Simulation summary

Compound; Space group; System; Functional; Atomic volume [Å3/atom]; experimental value
Mn3WS6; No. 146; -; r²SCAN; 19; -
SnTa2O6; No. 62; -; r²SCAN; 14; SnTa2O6 (Cc): volume = 12.85 Å³/atom (diffraction)
Sc2CrB6; No. 191; non-spin-polarized; r²SCAN; 9; Sc2CrB6 (Pbam): volume = 8.91 Å³/atom (diffraction)
ScInTe3; No. 160; -; vdW-DF-cx; 30; -
BaCu2V2O8; No. 122; -; r2SCAN+U; 13; volume = 12.72 Å³/atom (diffraction)
Ca2TiSnO6; P21/c; -; HSE06; 12; -
CuHgInTe3; No. 20; -; r2SCAN+rVV10; 31; -
HgBiAs; No. 31; -; r2SCAN+rVV10; 27; -
SrCu2GeS4; No. 121; -; HSE06; 21; SrCu2GeS4 (P32): volume = 20.81 Å³/atom (diffraction)
Sr2PdGa; No. 160; -; r2SCAN+rVV10; 33; -
Sc6ZnTe2; Pnma; -; r2SCAN+rVV10; 23; -
CuZn3Ni36O40; No. 2; -; r2SCANh; 9; -
Sc3CuGa2; No. 164; -; r2SCAN+rVV10; 18; -
Cd8Zn23PtTe32; P-42m; no spin; r2SCAN+rVV10; 30; -
Sn7MoO16; No. 2; -; r²SCAN; 11; -
In3VO6; No. 148; -; r2SCAN+U; 12; -
OsAl31; No. 221; -; r²SCAN; 16; -
GdB; No. 63; -; r2SCAN+rVV10; 19; -
Ba3InN; No. 12; -; r2SCANh; 36; -
Ba3FeSbO7; No. 63; -; r2SCAN+U; 15; -
ZrPd2Cu; I4/mmm; -; r²SCAN; 16; -
Ba2CuO4; No. 139; -; r²SCAN; 15; -
MgP2; C2/c; -; r²SCAN; 22; -
Cu8Mg4Ge4Te15S; No. 8; -; HSEsol; 27; -